{"formula": "Mg3SnO", "sg": "Pm-3m", "xc": "GGA-PBEsol", "G_VRH [GPa]": 49.79, "Hill-averaged Young's modulus [GPa]": 122.3, "elastic stiffness c11 [GPa]": 134.4, "elastic stiffness c12 [GPa]": 45.42, "elastic stiffness c44 [GPa]": 53.66}
{"formula": "modified-fluorite ruthenium dioxide", "measured": "C44 144 GPa (Brillouin scattering)", "xc": "PET-OMat-S (machine-learned potential)", "G_VRH [GPa]": 141.7, "Hill-averaged Young's modulus [GPa]": 361.2, "elastic stiffness c11 [GPa]": 449.6, "elastic stiffness c12 [GPa]": 176.1, "elastic stiffness c44 [GPa]": 145.1, "Poisson's ratio (Voigt–Reuss–Hill average)": 0.275}
{"formula": "face-centered cubic titanium", "measured": "Ti (P63/mmc): shear modulus 45 GPa (298 K, annealed), Young's modulus 120 GPa (polycrystal, 99.4 wt.% purity)", "xc": "EAM (force field)", "G_VRH [GPa]": 34.04, "Hill-averaged Young's modulus [GPa]": 91.57, "elastic stiffness c11 [GPa]": 119.9, "elastic stiffness c12 [GPa]": 87.86, "elastic stiffness c44 [GPa]": 56.02}
{"formula": "TiNbRuCo", "sg": "#99", "xc": "PET-OMat-S (machine-learned potential)", "G_VRH [GPa]": 72.71, "Hill-averaged Young's modulus [GPa]": 193.0, "elastic stiffness c11 [GPa]": 279.9, "elastic stiffness c12 [GPa]": 114.3, "elastic stiffness c13 [GPa]": 153.3, "elastic stiffness c33 [GPa]": 276.5}
{"formula": "half-Heusler TaFeSb", "sg": "F-43m", "xc": "MACE-MPA-0+D3(BJ) (machine-learned potential)", "G_VRH [GPa]": 70.69, "Hill-averaged Young's modulus [GPa]": 193.7, "elastic stiffness c11 [GPa]": 384.6, "elastic stiffness c12 [GPa]": 179.6, "elastic stiffness c44 [GPa]": 54.91, "Poisson's ratio (Voigt–Reuss–Hill average)": 0.370}
{"formula": "strontium hafnate", "sg": "#221", "case": "at the lattice parameters of SrMoO₃", "measured": "unstrained SrHfO3 (Pnma): Young's modulus 219.8 GPa (polycrystal); unstrained SrHfO3 (orthorhombic perovskite, Pnma): shear modulus 87.9 GPa (ceramic, 298 K, 91% dense, ultrasonic pulse-echo)", "xc": "PET-OMat-S (machine-learned potential)", "G_VRH [GPa]": 109.3, "Hill-averaged Young's modulus [GPa]": 277.9, "elastic stiffness c11 [GPa]": 418.5, "elastic stiffness c12 [GPa]": 94.61, "elastic stiffness c44 [GPa]": 83.56, "Poisson's ratio (Voigt–Reuss–Hill average)": 0.271}
{"formula": "Cd₃SeTe₂", "sg": "#156", "xc": "GGA-PBE", "G_VRH [GPa]": 13.64, "Hill-averaged Young's modulus [GPa]": 36.53, "elastic stiffness c11 [GPa]": 59.47, "elastic stiffness c12 [GPa]": 28.44, "elastic stiffness c13 [GPa]": 25.42}
{"formula": "h-tungsten trioxide", "sg": "#191", "xc": "PET-MAD-S 1.6 (machine-learned potential)", "G_VRH [GPa]": 111.9, "Hill-averaged Young's modulus [GPa]": 275.4, "elastic stiffness c11 [GPa]": 365.2, "elastic stiffness c12 [GPa]": 90.03, "elastic stiffness c13 [GPa]": 24.93, "elastic stiffness c33 [GPa]": 527.0}
{"formula": "mercuric sulfate", "sg": "#31", "case": "at the lattice parameters of CdSO₄", "xc": "GGA-PBEsol", "G_VRH [GPa]": 22.23, "Hill-averaged Young's modulus [GPa]": 61.31}
{"formula": "InAlBi2", "sg": "P3m1", "xc": "SevenNet-l3i5 (machine-learned potential)", "G_VRH [GPa]": 8.69, "Hill-averaged Young's modulus [GPa]": 23.94, "elastic stiffness c11 [GPa]": 44.86, "elastic stiffness c12 [GPa]": 29.66, "elastic stiffness c13 [GPa]": 24.28, "elastic stiffness c33 [GPa]": 48.48}
{"formula": "Pb3C2Ge", "sg": "P3m1", "xc": "MACE-MPA-0 (machine-learned potential)", "G_VRH [GPa]": 16.51, "Hill-averaged Young's modulus [GPa]": 44.92, "elastic stiffness c11 [GPa]": 76.10, "elastic stiffness c12 [GPa]": 33.98, "elastic stiffness c13 [GPa]": 46.48, "elastic stiffness c33 [GPa]": 80.52}
{"formula": "NbMo₃O₈", "sg": "#21", "xc": "SevenNet-l3i5 (machine-learned potential)", "G_VRH [GPa]": 32.08, "Hill-averaged Young's modulus [GPa]": 89.39, "Poisson's ratio (Voigt–Reuss–Hill average)": 0.393, "polycrystalline longitudinal sound velocity [km s⁻¹]": 6.011, "isotropic aggregate V_S [km s⁻¹]": 2.521, "θ_D^el [K]": 352.7}